DFT results

Compound & Space group & measured & Functional & Volume [Å³/atom] \\
\hline
Ba$_2$PdIrO$_6$ & No. 87 & - & r2SCAN & 14.2 \\
CaGe(BO3)2 & R-3 & - & r2SCAN & 10.0 \\
SrAg$_3$Si & No. 129 & - & r2SCAN & 21.7 \\
Nb$_{12}$IrSn$_3$ & No. 47 & - & r2SCAN & 18.2 \\
CsRbAuAs & No. 40 & - & r2SCAN+rVV10 & 33.8 \\
ScIrSi$_3$ & No. 107 & - & r2SCAN & 16.2 \\
FrPdF$_5$ & No. 74 & - & r2SCAN & 19.9 \\
TlAg$_2$MoBr$_8$ & No. 2 & - & r2SCAN+U+rVV10 & 28.5 \\
Y12Pd6Al & Im-3 & - & r2SCAN & 25.9 \\
Mg2Cu3In & P63/mmc & - & r2SCAN & 16.0 \\
TaPt$_2$ & No. 139 & TaPt2 (Cmcm): volume 15.90 Å³/atom (diffraction) & r2SCAN & 16.1 \\
PtAu$_2$F$_8$ & No. 2 & - & r2SCAN+rVV10 & 13.8 \\
IrSbSe & No. 14 & - & r2SCAN & 20.9 \\
AgCoIO$_6$ & No. 5 & - & r2SCAN & 11.7 \\
Sr$_3$Cu$_4$Al$_2$ & No. 12 & - & r2SCAN & 22.8 \\
Mn3Ni3AsP2 & P-62m & - & r2SCAN & 12.6 \\